crystal & space group & theory & remark & E_form [eV atom⁻¹] & lab value \\
\hline
Ba3Ga2 & C2/c & r2SCAN+SOC & doubtful: it includes the strain energy of another functional's geometry & -0.4 & - \\
In₄Ag₇AuBi₂Sb₂ & Cm & DFT (r2SCAN) & - & 0.0 & - \\
ScAgHfS₄ & Imma & WC & doubtful: it includes the strain energy of another functional's geometry & -1.4 & - \\
Ta₂WMo₂S₁₀ & Cm & HSE06+D3(BJ) & doubtful: it includes the strain energy of another functional's geometry & -1.1 & - \\
TiV₂WN₂ & Imm2 & PET-OMAD-S (machine-learned potential) & - & -1.0 & - \\
Cd₂PbGeP₄ & I4̄ & DFT (LDA) & - & 0.0 & - \\
Pt₂Ni & I4/mmm & DFT-PBEsol & - & -0.1 & - \\
Ca₃LaPt₂Si₂ & Pm & DFT (r2SCAN) & - & -0.9 & - \\
Zn8SeTe7 & Pmm2 & DFT (r2SCAN) & - & -0.6 & - \\
MgSiPAs & Cc & DFT (LDA) & doubtful: it includes the strain energy of another functional's geometry & -0.4 & - \\
Ir4MgCd2Si & Amm2 & MACE-MPA-0 (machine-learned potential) & doubtful: it relaxed to a cell whose proportions differ from the given one's by over 8% & -0.1 & - \\
Sr₄Si₃GeF₄ & Pm & hybrid DFT (HSE06) & - & -2.2 & - \\
Mg₆Se₄TeS & Cm & DFT (r2SCAN) & - & -1.4 & - \\
Mg₃Zr₄ & I4/mmm & DFT-PBEsol & - & 0.0 & - \\
ReGaSi & P4/nmm & PET-OMat-S (machine-learned potential) & - & -0.3 & - \\
Nb8Co12GaSiGe2 & P3m1 & DFT (r2SCAN) & - & -0.3 & - \\
HfSHBr & R3m & MS1 & doubtful: it includes the strain energy of another functional's geometry & -1.2 & - \\
ZrTaCoNi₃ & R3m & BEEF-vdW & - & -0.3 & - \\
Ba₂Pt₂In & C2/c & MACE-MPA-0 (machine-learned potential) & - & -0.7 & - \\
Pt2SnGeSe2 & P21 & DFT-PBEsol & - & -0.6 & - \\
NbMoW₂ & Imm2 & MACE-MPA-0 (machine-learned potential) & - & -0.1 & - \\
Cr₃Au₅ & Cmmm & BLYP & not the ground state; doubtful: it includes the strain energy of another functional's geometry & 0.2 & - \\
AuCoS₂ & P6₃/mmc & r2SCAN+rVV10 & doubtful: it includes the strain energy of another functional's geometry & -0.5 & - \\
BaSrCa₂Zr₂Ti₂O₁₂ & R3m & DFT-PBEsol & - & -3.3 & - \\
Cs5AuP2 & R-3m & PET-OMAD-S (machine-learned potential) & - & -0.4 & - \\
cadmium(II) telluride & Pbca & DFT-PBEsol & - & -0.3 & CdTe (zincblende, F-43m): formation enthalpy -22.1 kcal/mol \\
FeBi₂HfO₆ & P2₁/c & r2SCAN+rVV10 & doubtful: it includes the strain energy of another functional's geometry & -2.0 & - \\
yttrium aluminum garnet (Y₃Al₅O₁₂) & - & TM & doubtful: it includes the strain energy of another functional's geometry & -3.4 & formation enthalpy -7177 kJ/mol (298 K, calorimetry) \\
uranium disilicide & I4₁/amd & DFT (r2SCAN) & - & -0.3 & formation enthalpy -129.7 kJ/mol (tetragonal, 298 K) \\
Zr₂Sn & P6₃/mmc & DFT-PBEsol & - & -0.6 & - \\
Cu₂Ga₂Se₃Te & C2 & DFT (LDA) & doubtful: it includes the strain energy of another functional's geometry & -0.4 & - \\
SrZnO2 & R-3m & DFT-PBEsol & - & -2.0 & - \\